Relaxed structures from a DFT study of interstitial Ag in HfSiO4 (I41/amd)

They can include metastable forms and reference structures, such as a clean host or a free molecule. Learned potentials proposed many of the starting structures, and made any amorphous part.

A periodic cell (AgHf42O168Si42, charge +2, atomic moments summing to 0.9 μB), relaxed in r2SCAN:
253
Lattice="-13.1625 0 5.9708 -6.5812 -13.1625 0 3.2906 3.2906 14.927" pbc="T T T"
O -4.507 -8.218 0.336
Si -3.291 -4.916 0.74
O -6.653 -10.247 1.117
O -6.923 -12.673 1.229
O -9.867 -12.727 1.821
O -3.287 -6.129 1.823
O -3.294 -3.704 1.824
Si -6.581 -4.912 2.245
Hf -3.331 -1.639 2.247
Si -6.762 -11.353 2.268
O -5.364 -8.218 2.648
O -1.225 -1.704 2.635
O -7.795 -8.223 2.656
O -5.377 -1.632 2.657
O -5.41 -11.474 3.221
O -11.956 -11.519 3.309
O -7.798 -4.923 3.322
O -5.364 -4.923 3.321
O -7.868 -11.384 3.4
Si -6.576 -8.217 3.735
Hf -9.869 -4.945 3.725
Hf -3.294 -4.917 3.736
Si -6.593 -1.642 3.734
Hf -9.918 -11.504 3.751
O -9.894 -9.442 4.145
O -9.875 -7.011 4.145
O -3.295 -6.993 4.144
O -9.874 -2.864 4.139
O -3.292 -2.849 4.143
O -3.279 -0.42 4.141
O -13.142 -9.452 4.803
O -6.553 -9.445 4.809
O -13.164 -7.027 4.805
O -6.58 -7.006 4.816
O -6.576 -2.857 4.814
O -6.591 -0.427 4.817
O -0.008 -0.408 4.758
Hf -13.118 -11.516 5.203
Si -9.875 -8.229 5.225
Hf -13.167 -4.986 5.2
Hf -6.576 -4.935 5.227
Si -9.849 -1.664 5.224
Si -3.275 -1.636 5.224
Hf -6.604 -11.509 5.268
O -11.079 -11.524 5.645
O -15.166 -11.388 5.557
O -8.655 -4.95 5.635
O -11.095 -4.946 5.643
O -4.505 -4.928 5.638
O -2.073 -4.928 5.636
O -17.623 -11.477 5.726
O -8.654 -11.527 5.668
O -15.239 -8.229 6.299
O -11.088 -8.234 6.308
O -8.653 -8.242 6.298
O -4.511 -8.208 6.311
O -11.09 -1.702 6.307
O -8.645 -1.711 6.321
O -4.492 -1.636 6.3
O -2.057 -1.636 6.298
Si -9.869 -11.528 6.737
Si -16.279 -11.359 6.684
Hf -13.158 -8.245 6.718
Hf -6.583 -8.217 6.722
Si -9.87 -4.988 6.707
Si -3.288 -4.931 6.718
Hf -13.3 -1.81 6.684
Hf -6.537 -1.653 6.709
O -13.157 -10.312 7.134
O -6.569 -10.306 7.131
O -13.163 -6.184 7.126
O -6.582 -6.151 7.131
O -13.181 -3.778 7.116
O -6.573 -3.72 7.132
O -6.586 0.422 7.135
O 0.018 0.431 7.123
Ag -11.516 0.212 7.485
O -9.525 0.486 7.728
O -16.385 -10.252 7.837
O -9.875 -10.31 7.806
O -9.871 -6.185 7.798
O -3.29 -6.146 7.8
O -9.855 -3.778 7.807
O -3.283 -3.714 7.796
O -3.291 0.418 7.807
Si -13.137 -11.524 8.216
Hf -16.449 -8.166 8.217
Hf -9.874 -8.25 8.211
Hf -3.294 -8.215 8.212
Si -13.165 -4.986 8.218
Si -6.577 -4.938 8.212
Hf -9.73 -1.813 8.245
Hf -3.266 -1.648 8.216
Si 0.009 1.642 8.217
O -14.381 -8.226 8.627
O -11.947 -8.241 8.626
O -7.798 -8.234 8.621
O -5.365 -8.224 8.627
O -11.943 -1.73 8.624
O -7.745 -1.68 8.635
O -5.333 -1.643 8.62
O -1.198 -1.641 8.617
O -14.348 -11.497 9.316
O -11.929 -11.526 9.295
O -14.379 -4.947 9.29
O -11.94 -4.948 9.282
O -7.798 -4.937 9.289
O -5.363 -4.937 9.291
O -1.21 1.64 9.288
O 1.223 1.646 9.297
Si -13.163 -8.232 9.705
Si -6.584 -8.227 9.702
Hf -9.865 -4.987 9.721
Hf -3.288 -4.927 9.699
Si -13.182 -1.67 9.704
Si -6.525 -1.649 9.718
Si 0.017 -1.642 9.699
Hf -3.28 1.636 9.709
Hf -16.371 -11.455 9.758
O -9.873 -9.455 10.119
O -16.456 -9.422 10.135
O -9.876 -7.028 10.117
O -3.278 -7.003 10.123
O -9.827 -2.87 10.116
O -3.28 -2.858 10.116
O -9.88 -0.432 10.051
O -3.275 -0.429 10.119
O -13.164 -9.445 10.789
O -6.582 -9.441 10.785
O -13.162 -7.013 10.782
O -6.586 -7.012 10.784
O -13.167 -2.866 10.792
O -6.555 -2.862 10.79
O -6.562 -0.423 10.779
O 0.017 -0.426 10.779
Si -16.458 -8.197 11.208
Si -9.884 -8.242 11.197
Si -3.28 -8.222 11.193
Hf -13.164 -4.947 11.202
Hf -6.576 -4.936 11.196
Si -9.866 -1.624 11.179
Si -3.282 -1.644 11.198
Hf -6.55 1.65 11.211
Hf 0 1.647 11.195
O -17.661 -11.517 11.572
O -15.242 -11.509 11.608
O -11.084 -4.936 11.599
O -8.655 -4.948 11.605
O -4.505 -4.921 11.604
O -2.07 -4.916 11.601
O -4.499 1.645 11.61
O -2.07 1.65 11.609
O 2.076 1.676 11.626
O -11.09 -1.63 12.244
O -15.24 -8.211 12.28
O -11.097 -8.23 12.276
O -8.667 -8.228 12.274
O -4.503 -8.219 12.277
O -8.651 -1.612 12.256
O -4.501 -1.637 12.276
O -2.068 -1.64 12.278
Si -16.467 -11.511 12.692
Hf -13.167 -8.225 12.689
Hf -6.613 -8.218 12.675
Si -9.871 -4.932 12.686
Si -3.286 -4.906 12.675
Hf -13.154 -1.654 12.69
Hf -6.573 -1.644 12.69
Hf -0.002 -1.644 12.682
Si -3.285 1.652 12.689
O -13.168 -10.3 13.104
O -6.595 -10.292 13.104
O -13.162 -6.15 13.099
O -6.58 -6.147 13.098
O -13.154 -3.719 13.101
O -6.586 -3.715 13.098
O -6.586 0.434 13.101
O -0.021 0.432 13.092
O -3.288 -6.13 13.747
O -16.469 -10.293 13.765
O -9.881 -10.294 13.764
O -9.878 -6.146 13.765
O -9.87 -3.708 13.755
O -3.286 -3.701 13.768
O -9.883 0.434 13.763
O -3.292 0.438 13.769
Hf -3.367 -8.164 14.125
Hf -9.884 -8.22 14.175
Si -13.159 -4.936 14.181
Si -6.583 -4.929 14.178
Hf -9.864 -1.641 14.172
Hf -3.289 -1.623 14.178
Si -6.592 1.647 14.184
Si -0.051 1.646 14.165
O -14.385 -8.23 14.592
O -11.952 -8.228 14.596
O -7.814 -8.225 14.586
O -5.393 -8.201 14.569
O -11.934 -1.642 14.582
O -7.797 -1.641 14.587
O -5.364 -1.638 14.593
O -1.217 -1.632 14.592
O 1.168 1.617 15.248
O -14.375 -4.935 15.259
O -11.944 -4.936 15.261
O -7.797 -4.931 15.258
O -5.364 -4.92 15.256
O -7.808 1.647 15.266
O -5.379 1.649 15.266
O -1.244 1.656 15.263
Si -13.171 -8.229 15.668
Si -6.605 -8.219 15.667
Hf -9.87 -4.93 15.666
Hf -3.295 -4.87 15.663
Si -6.582 -1.641 15.67
Hf -9.874 1.65 15.681
Hf -3.311 1.655 15.669
O -16.443 -9.44 16.093
O -9.872 -9.442 16.075
O -9.868 -7.004 16.075
O -9.868 -2.855 16.077
O -3.29 -2.836 16.09
O -9.868 -0.419 16.09
O -3.294 -0.41 16.09
O -6.587 -7.006 16.747
O -13.153 -2.858 16.748
O -13.177 -9.44 16.761
O -13.173 -7.015 16.753
O -6.581 -2.856 16.753
O -6.589 -0.426 16.752
Si -9.876 -8.223 17.143
Hf -13.162 -4.926 17.158
Hf -6.585 -4.929 17.162
Si -9.87 -1.643 17.16
Hf -6.585 1.64 17.165
O -11.091 -4.947 17.577
O -8.656 -4.934 17.568
O -8.65 1.664 17.607
O -4.521 1.653 17.586
O -11.089 -8.234 18.214
O -11.085 -1.655 18.243
O -8.657 -1.647 18.247
O -15.246 -8.228 18.28
Hf -13.14 -8.215 18.617
Si -9.869 -4.949 18.648
Si -9.872 1.669 18.675
O -13.187 -6.153 19.071
O -13.161 -3.714 19.066
O -6.564 2.883 19.122
O -9.907 0.422 19.737
O -9.863 2.86 19.803
Si -13.167 -4.926 20.145
O -11.944 -1.638 20.56

A periodic cell (AgHf42O168Si42, charge -5, atomic moments summing to 1.4 μB), relaxed in r2SCAN:
253
Lattice="-13.1625 0 5.9708 -6.5812 -13.1625 0 3.2906 3.2906 14.927" pbc="T T T"
O -4.496 -8.168 0.318
Si -3.296 -4.927 0.75
O -7.871 -12.294 1.056
O -6.622 -10.203 1.225
O -3.284 -6.138 1.834
O -3.301 -3.713 1.827
O -10.069 -12.751 1.881
Si -6.698 -11.608 2.198
Si -6.58 -4.932 2.236
Hf -3.302 -1.601 2.241
O -5.376 -1.684 2.647
O -7.803 -8.169 2.668
O -5.365 -8.165 2.673
O -1.213 -1.663 2.654
O -11.954 -11.475 3.339
O -7.796 -4.935 3.314
O -5.364 -4.919 3.317
O -7.829 -11.514 3.437
O -5.496 -11.167 3.464
Hf -9.871 -11.523 3.73
Si -6.586 -8.192 3.743
Hf -9.868 -4.939 3.723
Hf -3.285 -4.929 3.72
Si -6.591 -1.653 3.721
O -9.876 -9.433 4.138
O -9.798 -2.872 4.097
O -9.876 -7.007 4.156
O -3.275 -6.968 4.183
O -3.279 -2.869 4.152
O -3.298 -0.437 4.175
O -13.156 -9.433 4.814
O -13.151 -7.004 4.8
O -6.574 -6.961 4.815
O -6.593 -2.864 4.801
O -6.571 -0.435 4.784
O 0.058 -0.445 4.796
O -6.659 -9.347 4.885
Hf -13.164 -11.523 5.227
Hf -6.566 -11.47 5.188
Si -9.887 -8.227 5.226
Hf -13.168 -4.945 5.229
Hf -6.58 -4.916 5.235
Si -9.911 -1.686 5.234
Si -3.283 -1.659 5.233
O -15.204 -11.524 5.524
O -17.535 -11.169 5.496
O -11.081 -11.473 5.619
O -11.087 -4.968 5.629
O -8.656 -4.94 5.643
O -4.505 -4.918 5.645
O -2.067 -4.92 5.649
O -8.657 -11.507 5.694
O -11.134 -2.059 6.21
O -11.106 -8.25 6.305
O -15.221 -8.172 6.295
O -8.682 -8.215 6.321
O -4.503 -8.201 6.32
O -8.662 -1.665 6.296
O -4.498 -1.693 6.308
O -2.073 -1.634 6.319
Si -9.899 -11.515 6.72
Hf -13.183 -8.292 6.741
Hf -6.589 -8.218 6.723
Si -9.879 -4.958 6.716
Si -3.286 -4.929 6.719
Hf -13.219 -1.706 6.724
Hf -6.573 -1.598 6.711
Si -16.336 -11.613 6.764
O -13.302 -10.343 7.133
O -13.16 -6.2 7.146
O -6.581 -6.141 7.139
O -13.191 -3.793 7.094
O -6.565 -3.713 7.125
O -6.386 0.409 7.078
O -0.004 0.418 7.15
O -6.586 -10.282 7.155
Ag -11.52 0.243 7.462
O -16.408 -10.206 7.736
O -9.932 -10.307 7.816
O -9.884 -6.182 7.79
O -3.282 -6.148 7.792
O -9.842 -3.781 7.831
O -3.275 -3.719 7.806
O -3.334 0.422 7.792
O -15.163 -12.299 7.91
Si -13.527 -11.608 8.214
Si -6.628 -11.517 8.21
Hf -16.46 -8.251 8.221
Hf -9.881 -8.236 8.216
Hf -3.268 -8.238 8.209
Si -13.156 -4.971 8.21
Si -6.57 -4.919 8.209
Hf -9.82 -1.693 8.195
Hf -3.284 -1.639 8.21
O -11.947 -8.24 8.635
O -7.803 -8.216 8.608
O -5.357 -8.211 8.635
O -7.731 -1.671 8.605
O -1.213 -1.639 8.627
O -14.374 -8.219 8.664
O -11.905 -2.056 8.711
O -5.319 -1.661 8.65
O -12.088 -11.603 9.252
O -11.945 -4.963 9.3
O -14.374 -4.928 9.29
O -7.787 -4.925 9.286
O -5.349 -4.922 9.282
O -1.279 1.633 9.274
O 1.171 1.651 9.299
Hf -16.501 -11.491 9.555
O -14.355 -11.081 9.589
Hf -10.017 -11.523 9.67
Si -13.149 -8.213 9.732
Si -6.588 -8.22 9.695
Hf -9.868 -4.925 9.704
Hf -3.275 -4.946 9.704
Si -13.127 -1.674 9.685
Si -6.548 -1.636 9.709
Si 0.007 -1.636 9.695
O -16.5 -9.399 10.115
O -9.89 -9.441 10.131
O -9.857 -7.009 10.123
O -3.239 -7.01 10.091
O -3.271 -2.862 10.126
O -9.818 -0.425 10.068
O -3.296 -0.425 10.112
O -9.793 -2.88 10.163
O -6.648 -9.454 10.736
O -6.62 -6.982 10.743
O -13.165 -6.968 10.783
O -13.238 -2.856 10.828
O -6.565 -2.851 10.79
O -6.602 -0.422 10.79
O 0.006 -0.421 10.774
O -13.03 -9.354 10.882
Hf -13.191 -11.457 11.206
Si -16.451 -8.211 11.204
Si -9.865 -8.221 11.212
Si -3.28 -8.238 11.178
Hf -13.164 -4.915 11.203
Hf -6.587 -4.921 11.189
Si -9.844 -1.614 11.176
Si -3.286 -1.637 11.194
Hf -0.038 1.673 11.178
O -17.659 -11.554 11.626
O -11.091 -4.932 11.623
O -8.665 -4.917 11.59
O -4.497 -4.946 11.605
O -2.063 -4.919 11.595
O -2.087 1.641 11.616
O -4.512 1.657 11.591
O 2.053 1.682 11.589
O -15.161 -11.575 11.797
O -4.589 -8.271 12.076
O -15.226 -8.235 12.282
O -11.055 -8.178 12.309
O -8.646 -8.224 12.29
O -11.069 -1.635 12.257
O -8.652 -1.603 12.292
O -4.505 -1.63 12.266
O -2.07 -1.62 12.269
Hf -13.113 -8.212 12.719
Hf -6.553 -8.174 12.682
Si -9.862 -4.93 12.688
Si -3.275 -4.925 12.687
Hf -13.151 -1.62 12.665
Hf -6.58 -1.611 12.687
Hf 0 -1.628 12.682
Si -9.884 1.626 12.704
Si -3.304 1.652 12.681
O -6.69 -6.058 13.017
O -6.571 -10.297 13.087
O -13.153 -6.131 13.107
O -13.143 -3.7 13.118
O -6.576 -3.671 13.111
O -0.019 0.433 13.089
O -13.127 -10.281 13.152
O -6.531 0.416 13.152
O -3.292 -3.678 13.729
O -16.501 -10.306 13.78
O -9.887 -10.295 13.763
O -9.828 -6.142 13.772
O -3.237 -6.11 13.776
O -9.859 -3.712 13.763
O -9.932 0.427 13.82
O -3.328 0.434 13.76
Hf -9.727 -8.23 14.215
Si -13.146 -4.919 14.186
Si -6.58 -4.913 14.164
Hf -9.868 -1.63 14.18
Hf -3.295 -1.641 14.184
Si -6.588 1.646 14.201
Si -0.04 1.652 14.167
Hf -3.241 -8.207 14.335
O -5.384 -7.801 14.295
O -7.654 -8.308 14.632
O -14.339 -8.214 14.585
O -11.891 -8.206 14.619
O -11.935 -1.651 14.593
O -5.362 -1.651 14.602
O -7.801 -1.645 14.603
O -1.224 -1.625 14.598
O -5.358 -4.914 15.233
O -1.268 1.63 15.228
O -14.366 -4.919 15.256
O -11.923 -4.929 15.257
O -7.782 -4.933 15.262
O -7.819 1.633 15.265
O -5.378 1.649 15.287
O 1.143 1.62 15.273
Si -6.214 -8.315 15.673
Si -13.126 -8.224 15.679
Hf -3.269 -4.961 15.67
Hf -9.845 -4.937 15.673
Si -6.58 -1.656 15.677
Hf -9.903 1.656 15.678
Hf -3.307 1.655 15.674
O -16.395 -9.44 16.041
O -9.833 -9.442 16.088
O -9.806 -7.007 16.075
O -9.852 -2.86 16.083
O -3.286 -2.846 16.077
O -9.882 -0.428 16.104
O -3.304 -0.42 16.088
O -13.167 -9.453 16.736
O -13.164 -6.989 16.735
O -13.157 -2.852 16.744
O -6.591 -0.433 16.744
O -6.439 -7.046 16.751
O -6.578 -2.872 16.755
Si -9.846 -8.221 17.165
Hf -6.549 -4.993 17.152
Hf -13.141 -4.928 17.168
Si -9.87 -1.649 17.17
Hf -6.603 1.66 17.187
O -11.051 -4.915 17.558
O -8.632 -4.946 17.578
O -8.685 1.649 17.6
O -4.513 1.662 17.572
O -15.251 -8.252 18.232
O -11.087 -8.216 18.191
O -11.095 -1.674 18.234
O -8.653 -1.645 18.245
Hf -13.179 -8.185 18.699
Si -9.85 -4.933 18.659
Si -9.915 1.667 18.674
O -13.068 -6.06 19.004
O -13.169 -3.676 19.07
O -6.645 2.837 19.085
O -9.967 0.396 19.685
O -9.934 2.857 19.784
Si -13.147 -4.904 20.146
O -11.959 -1.65 20.557

A periodic cell (AgHf42O168Si42, charge -4, atomic moments summing to 0.7 μB), relaxed in r2SCAN with forces of up to 0.10 eV/Å left:
253
Lattice="-13.1625 0 5.9708 -6.5812 -13.1625 0 3.2906 3.2906 14.927" pbc="T T T"
O -4.507 -8.223 0.304
Si -3.248 -4.893 0.694
O -6.588 -12.721 1.157
O -6.592 -10.297 1.152
O -3.272 -6.129 1.724
O -9.884 -12.732 1.814
O -3.27 -3.682 1.782
Si -6.582 -11.508 2.24
Si -6.58 -4.908 2.195
Hf -3.317 -1.636 2.255
O -5.381 -8.256 2.603
O -7.807 -8.213 2.64
O -5.384 -1.68 2.65
O -1.242 -1.644 2.66
O -7.83 -4.908 3.202
O -5.361 -4.872 3.238
O -11.932 -11.478 3.298
O -7.807 -11.527 3.305
Hf -3.296 -4.948 3.628
Hf -9.875 -11.513 3.734
Si -6.575 -8.254 3.709
Hf -9.874 -4.977 3.722
Si -6.613 -1.638 3.739
O -3.222 -7.063 3.889
O -9.999 -7.082 4.05
O -9.86 -9.464 4.149
O -3.284 -0.419 4.124
O -9.838 -2.851 4.152
O -3.331 -2.852 4.165
O -6.609 -0.336 4.661
O -6.608 -9.473 4.776
O -13.156 -9.445 4.818
O -6.537 -7.053 4.788
O -13.134 -7.003 4.792
O -6.707 -2.856 4.8
O -0.014 -0.416 4.82
Hf -13.161 -11.574 5.244
Hf -6.581 -11.498 5.235
Si -9.872 -8.221 5.203
Hf -6.67 -4.978 5.23
Hf -13.043 -4.924 5.249
Si -9.896 -1.63 5.234
Si -3.305 -1.614 5.24
O -8.724 -5.369 5.367
O -4.42 -5.352 5.393
O -17.678 -11.504 5.645
O -15.253 -11.503 5.633
O -11.076 -11.507 5.636
O -8.652 -11.509 5.634
O -2.038 -4.984 5.559
O -10.968 -4.811 5.672
Si -3.135 -6.019 6.237
O -4.522 -8.417 6.324
O -15.218 -8.224 6.273
O -11.074 -8.196 6.299
O -8.646 -8.204 6.269
O -11.143 -1.604 6.276
O -2.065 -1.605 6.291
O -4.518 -1.488 6.307
O -8.728 -1.588 6.353
Si -16.459 -11.518 6.725
Si -9.863 -11.481 6.723
Hf -13.144 -8.247 6.705
Hf -6.538 -8.169 6.714
Si -9.56 -4.798 6.715
Hf -13.174 -1.636 6.723
O -7.857 -4.027 6.937
Ag -4.824 -3.788 6.88
Hf -6.699 -1.939 6.89
O -13.142 -10.322 7.139
O -6.604 -10.29 7.132
O -13.112 -6.144 7.1
O -13.129 -3.705 7.131
O -6.621 0.389 7.1
O 0.013 0.44 7.139
O -6.59 -6.138 7.152
O -16.445 -10.298 7.799
O -9.87 -10.243 7.78
O -9.724 -6.065 7.794
O -9.907 0.449 7.813
O -3.245 0.496 7.824
O -3.278 -6.162 7.862
O -10.067 -3.665 7.86
O -3.047 -3.585 8.02
Si -6.662 -4.685 8.101
Si -13.168 -11.575 8.19
Si -6.583 -11.499 8.211
Hf -3.289 -8.28 8.243
Hf -16.436 -8.231 8.192
Hf -9.839 -8.14 8.179
Si -13.123 -4.937 8.193
Hf -9.916 -1.625 8.239
Hf -3.286 -1.633 8.286
O -14.325 -8.266 8.57
O -11.91 -8.185 8.614
O -7.792 -8.224 8.621
O -11.986 -1.599 8.626
O -1.192 -1.57 8.64
O -5.352 -8.233 8.651
O -7.873 -1.595 8.727
O -5.352 -1.482 8.713
O -14.368 -4.919 9.227
O -18.531 -11.496 9.293
O -14.378 -11.526 9.293
O -11.949 -11.548 9.278
O -11.952 -4.981 9.312
O -5.421 -4.984 9.345
O -7.797 -4.868 9.348
O 1.214 1.645 9.298
O -1.207 1.67 9.303
Hf -3.326 -4.858 9.623
Hf -9.876 -11.482 9.683
Hf -16.45 -11.43 9.726
Si -13.137 -8.241 9.681
Si -6.583 -8.213 9.701
Hf -9.853 -4.889 9.685
Si -13.191 -1.63 9.713
Si -6.592 -1.626 9.734
Si 0.013 -1.622 9.716
O -16.427 -9.382 10.135
O -9.865 -9.418 10.109
O -9.868 -6.981 10.108
O -3.277 -7.007 10.119
O -9.92 -0.379 10.149
O -9.921 -2.824 10.154
O -3.337 -2.816 10.244
O -3.251 -0.37 10.159
O -13.086 -9.467 10.745
O -6.576 -9.437 10.78
O -13.212 -7.039 10.778
O -6.609 -7.024 10.804
O -13.169 -2.855 10.778
O -6.563 -2.825 10.829
O -6.616 -0.414 10.829
O 0.021 -0.41 10.799
Hf -6.567 -4.927 11.133
Si -9.873 -8.201 11.182
Si -3.285 -8.2 11.2
Hf -13.171 -4.939 11.168
Si -9.9 -1.601 11.213
Si -3.292 -1.573 11.246
Hf -6.579 1.645 11.189
Hf -0.005 1.666 11.197
Si -16.365 -8.069 11.27
O -17.669 -11.493 11.627
O -15.23 -11.507 11.633
O -11.101 -4.939 11.625
O -8.656 -4.917 11.623
O -4.521 -4.929 11.631
O -2.063 -4.919 11.619
O -4.503 1.663 11.601
O -2.066 1.694 11.618
O 2.073 1.65 11.611
O -15.147 -8.62 12.312
O -11.083 -8.205 12.269
O -8.659 -8.212 12.271
O -4.504 -8.211 12.28
O -11.11 -1.624 12.301
O -8.678 -1.629 12.288
O -4.506 -1.552 12.325
O -2.062 -1.588 12.304
Si -16.453 -11.512 12.702
Hf -13.179 -8.263 12.687
Hf -6.584 -8.202 12.677
Si -9.876 -4.925 12.683
Si -3.291 -4.918 12.672
Hf -13.192 -1.643 12.703
Hf -6.59 -1.642 12.697
Hf 0.027 -1.625 12.69
Si -3.291 1.677 12.681
O -13.094 -10.318 13.103
O -6.58 -10.276 13.103
O -13.208 -6.168 13.098
O -6.584 -6.154 13.108
O -13.165 -3.716 13.106
O -6.582 -3.7 13.118
O -6.593 0.425 13.12
O 0.005 0.459 13.1
O -16.476 -10.353 13.842
O -9.882 -10.274 13.765
O -9.871 -6.143 13.766
O -3.288 -6.135 13.765
O -9.877 -3.714 13.772
O -3.287 -3.698 13.753
O -9.871 0.416 13.768
O -3.285 0.467 13.762
Hf -9.876 -8.21 14.174
Hf -3.292 -8.209 14.179
Si -13.184 -4.942 14.173
Si -6.581 -4.929 14.168
Hf -9.874 -1.645 14.182
Hf -3.28 -1.62 14.176
Si -6.576 1.642 14.186
Si -0.002 1.671 14.181
O -14.371 -8.241 14.619
O -11.94 -8.226 14.602
O -7.803 -8.221 14.59
O -5.367 -8.222 14.592
O -11.93 -1.643 14.618
O -7.805 -1.639 14.588
O -5.364 -1.634 14.606
O -1.186 -1.595 14.562
O -11.94 -4.94 15.238
O -7.802 -4.943 15.248
O -5.365 -4.932 15.25
O -14.346 -4.971 15.302
O -5.365 1.644 15.263
O -7.795 1.664 15.263
O -1.222 1.675 15.254
O 1.213 1.67 15.258
Si -13.153 -8.227 15.685
Si -6.586 -8.225 15.666
Hf -9.881 -4.938 15.669
Hf -3.286 -4.92 15.657
Si -6.589 -1.636 15.667
Hf -9.872 1.638 15.684
Hf -3.295 1.659 15.676
O -3.284 -0.412 16.027
O -16.449 -9.447 16.117
O -9.869 -9.432 16.094
O -9.879 -7.008 16.071
O -9.855 -2.865 16.094
O -3.268 -2.846 16.05
O -9.855 -0.43 16.094
O -6.577 -7.011 16.742
O -6.612 -2.868 16.721
O -6.618 -0.413 16.732
O -13.152 -9.444 16.761
O -13.15 -7.013 16.763
O -13.165 -2.845 16.755
Hf -6.596 -4.943 17.149
Si -9.871 -8.211 17.17
Hf -13.183 -4.931 17.153
Si -9.867 -1.649 17.17
Hf -6.572 1.64 17.178
O -4.514 1.639 17.543
O -8.68 -4.978 17.55
O -11.098 -4.931 17.579
O -8.655 1.646 17.592
O -11.099 -8.177 18.229
O -11.082 -1.638 18.232
O -15.234 -8.218 18.256
O -8.658 -1.644 18.259
Hf -13.154 -8.214 18.666
Si -9.875 -4.945 18.656
Si -9.876 1.655 18.664
O -13.165 -6.14 19.062
O -13.152 -3.696 19.07
O -6.591 2.872 19.071
O -9.875 0.439 19.739
O -9.893 2.878 19.732
Si -13.155 -4.921 20.137
O -11.893 -1.596 20.533

A periodic cell (AgHf16O64Si16, charge +1), relaxed in r2SCAN with forces of up to 0.24 eV/Å left:
97
Lattice="6.5812 -6.5812 5.9708 6.5812 6.5812 5.9708 -6.5812 -6.5812 5.9708" pbc="T T T"
O -1.235 -1.616 2.628
O 1.165 -1.231 2.688
Hf 3.292 1.665 3.731
Si -0.082 -1.506 3.754
O 3.418 -2.859 4.142
O 3.362 -0.419 4.135
O -0.011 -2.808 4.768
O -0.099 -0.371 4.881
Hf -0.021 -4.972 5.239
Si 3.331 -1.634 5.221
O 4.518 -4.958 5.64
O -4.5 -4.921 5.645
O -2.066 -4.906 5.64
O 2.09 -4.91 5.581
O 2.074 1.645 5.632
O 4.497 1.655 5.613
O 2.08 -1.631 6.26
O 4.522 -1.65 6.316
Si -3.279 -4.885 6.709
Si 3.28 -4.926 6.705
Hf 6.591 -1.68 6.699
Hf 0.004 -1.629 6.727
Si 3.291 1.647 6.709
Hf 6.552 4.996 6.684
O 0.029 -6.138 7.123
O 6.549 -6.12 7.086
O 0.02 -3.714 7.104
O 6.596 -3.717 7.123
O 6.474 0.36 7.051
O 6.469 2.788 7.138
O -3.245 -6.098 7.788
O 3.266 -6.147 7.776
O -3.295 -3.688 7.794
O 3.285 -3.711 7.783
O 3.296 0.43 7.788
O 3.292 2.864 7.789
Hf 3.285 -8.224 8.203
Hf -3.137 -8.087 8.174
Si 0.018 -4.916 8.203
Si 6.585 -4.931 8.203
Hf 3.298 -1.64 8.208
Si 6.447 1.488 8.178
O -1.154 -8.183 8.594
O 1.246 -8.243 8.608
O -1.208 -1.653 8.627
O 1.226 -1.656 8.612
O 5.364 -1.64 8.632
O 7.802 -1.638 8.623
Ag 8.123 3.285 8.767
O -1.205 -4.915 9.275
O 1.226 -4.916 9.292
O 5.364 -4.93 9.267
O 7.802 -4.938 9.281
O 7.705 1.272 9.261
O 5.313 1.603 9.31
Si 0.046 -8.223 9.694
Hf 3.3 -4.929 9.692
Si 0.015 -1.654 9.697
Si 6.585 -1.645 9.701
Hf 10.004 1.546 9.736
Hf 3.268 1.653 9.709
O 3.299 -9.435 10.114
O 3.294 -7.001 10.109
O 3.298 -2.86 10.127
O 9.871 -2.869 10.108
O 9.914 -0.456 10.117
O 3.254 -0.423 10.123
O 0.004 -9.445 10.763
O 0.034 -7.008 10.753
O 0.017 -2.853 10.799
O 6.589 -2.859 10.781
O 6.561 -0.451 10.813
O 0.022 -0.432 10.778
Hf 0.026 -11.51 11.201
Si 3.297 -8.216 11.191
Hf -0.002 -4.945 11.173
Hf 6.587 -4.904 11.197
Si 9.881 -1.671 11.193
Si 3.281 -1.64 11.199
O 4.521 -4.952 11.572
O 2.074 -4.919 11.659
O 2.079 -8.211 12.268
O 4.508 -8.226 12.279
O 2.089 -1.665 12.321
O 11.094 -1.652 12.266
O 4.522 -1.581 12.26
O 8.665 -1.648 12.26
Si 3.343 -4.94 12.676
Hf 6.611 -1.643 12.67
O 6.605 -6.145 13.12
O 6.576 -3.711 13.107
O 3.499 -3.7 13.734
O 3.337 -6.14 13.777
Hf 3.293 -8.227 14.166
Si 6.61 -4.93 14.18
O 5.414 -4.968 15.287
O 7.815 -4.913 15.262
